Relaxed structures from a DFT study of Cd on W's site in WO3 (P21/c)

They can include metastable forms and reference structures, such as a clean host or a free molecule. Learned potentials proposed many of the starting structures, and made any amorphous part.

A periodic cell (CdO48W15, charge -3, net moment 1 μB), relaxed in DD-RSH-CAM with forces of up to 0.27 eV/Å left:
64
Lattice="0 -10.3897 0 10.5708 0 0.0118 5.0934 -5.1948 7.7434" pbc="T T T"
O 6.629 -3.579 0.035
O 2.456 -10.871 1.57
O 10.037 -10.193 1.553
W 6.502 -9.243 1.702
Cd 1.267 -9.093 1.687
O 7.725 -5.309 1.681
O 5.06 -4.971 1.667
W 1.254 -4.02 1.702
O 5.007 -10.238 1.846
O 2.375 -5.519 1.828
O 10.314 -4.965 1.845
W 6.676 -3.775 1.81
O 7.616 -10.615 1.861
O 7.95 -7.971 2.051
O 5.368 -7.621 2.075
O 2.819 -2.976 2.13
O 8.112 -2.713 2.133
O 5.424 -2.423 2.118
O 10.804 -2.402 2.073
W 3.784 -11.779 2.189
W 9.368 -11.646 2.182
W 9.103 -6.568 2.229
W 4.073 -6.342 2.202
O 2.996 -7.973 2.261
O 10.601 -7.424 2.255
O 6.486 -9.266 3.845
O 6.519 -4.171 3.762
O 3.685 -11.437 3.899
O 9.369 -11.358 3.897
O 8.955 -6.271 3.936
O 4.003 -6.115 3.918
O 11.794 -4.112 3.875
O 11.78 -9.49 4.031
O 7.732 -12.798 5.344
O 4.927 -13.103 5.408
W 6.467 -14.065 5.606
W 6.456 -9.038 5.559
W 11.742 -8.976 5.649
O 4.987 -7.96 5.645
O 10.251 -7.951 5.591
O 12.965 -7.658 5.587
W 11.745 -3.854 5.586
O 10.279 -13.154 5.669
O 12.915 -12.884 5.719
O 7.63 -7.697 5.709
O 5.283 -10.55 5.917
O 7.887 -10.29 5.918
O 10.57 -5.362 5.915
W 9.144 -11.616 6.05
O 5.271 -5.327 6.008
O 7.909 -5.094 5.976
O 13.168 -5.099 5.992
W 14.391 -11.619 6.06
O 10.556 -10.532 6.137
O 13.193 -10.29 6.107
W 9.094 -6.409 6.051
W 14.448 -6.408 6.069
O 6.487 -13.841 7.332
O 11.628 -14.184 7.722
O 8.976 -11.943 7.733
O 6.411 -8.992 7.725
O 9.162 -6.772 7.736
O 14.338 -6.795 7.747
O 14.443 -11.963 7.75
